Simulation summary

BVO (BiVO4) in P21, No. 4 (nonmagnetic calculation) was studied in r2SCAN+D3, where its formation enthalpy equals -2.08 eV per atom. Within optB86b-vdW, HfTeI in P-1, No. 2 is found to have a volume of 31.4 Å³ per atom. Within r2SCAN, VMo2SiC in Cmcm is found to have a volume of 12.6 Å³ per atom. KMoO3 in Pm-3m, No. 221 (wavelength: 633, thickness: 10) was studied in PBEsol, from the optical spectrum, where its Drude plasma frequency equals 5.12 eV. zirconium tetrachloride (ZrCl4) in P2/c, No. 13 was studied in r2SCAN+D4, where its volume equals 28.3 Å³ per atom. Experiment gives ZrCl4 (P2/c) a volume of 27.82 Å³/atom (diffraction). Within r2SCAN, Cs3CuGe4 in Pmmn, No. 59 is found to have a formation enthalpy of -0.26 eV per atom. Within r2SCAN, KIrCdH6 in F-43m, No. 216 is found to have a magnetic moment per atom of 0.00 μB per atom. Within HSE06+D3, TeSeO4 in P21, No. 4 (remark: without LO-TO splitting) is found to have a top zone-centre optical mode of 961 cm-1.